Al<sub>2</sub>GaP<sub>2</sub>N in #44 by DFT (r2SCAN) -> volume 16.8 Å³/atom
ordered ZnS<sub>0.25</sub>Se<sub>0.5</sub>Te<sub>0.25</sub> in #115 by GAM -> volume 25.3 Å³/atom
InBi<sub>3</sub>Se<sub>6</sub> in #160 by optB88-vdW -> volume 29.2 Å³/atom
Ti8MgCd3 in C2/m by DFT (r2SCAN) -> volume 18.2 Å³/atom
manganese thiogallate in #82, +1.5% equibiaxial strain in (001) by DFT (r2SCAN) -> volume 22.1 Å³/atom; vs lab value: unstrained MnGa2S4 (C2/c): volume 20.77 Å³/atom (diffraction)
Ga<sub>2</sub>InAg<sub>3</sub>Pd<sub>3</sub>Pt<sub>3</sub> in #35 by PET-MAD-S 1.6 (machine-learned potential) -> volume 15.9 Å³/atom
Sn<sub>2</sub>YCd in #123 by DFT-LDA -> volume 23.2 Å³/atom
Pt<sub>2</sub>P<sub>3</sub>N in #4 by DFT (PBEsol) -> volume 13.9 Å³/atom
wurtzite zinc selenide in #186 by PET-MAD-S 1.6 (machine-learned potential) -> volume 22.8 Å³/atom; vs lab value: volume 22.39 Å³/atom (diffraction)
sodium aluminate in #122 by hybrid DFT (HSE06) -> volume 12.2 Å³/atom
Pt<sub>4</sub>LaCa in #71 by PET-OMat-S (machine-learned potential) -> volume 22.5 Å³/atom
ordered Ba<sub>0.5</sub>Ca<sub>0.5</sub>Mo<sub>2</sub>O<sub>4</sub> in #38 by hybrid DFT (HSE06) -> volume 11.7 Å³/atom
PtN2 in Pa-3, -0.75% uniaxial strain along [001] by DFT (PBEsol) -> volume 9.2 Å³/atom
Al<sub>4</sub>Ga<sub>2</sub>P<sub>5</sub>As in #156 by r2SCAN+D3(BJ) -> volume 20.6 Å³/atom
FeInPbF<sub>6</sub> in #156 by r2SCAN-L -> volume 14.7 Å³/atom
NaCsS in #187 by PET-OMAD-S (machine-learned potential) -> volume 31.2 Å³/atom; vs lab value: NaCsS (P4/nmm): volume 30.43 Å³/atom (diffraction)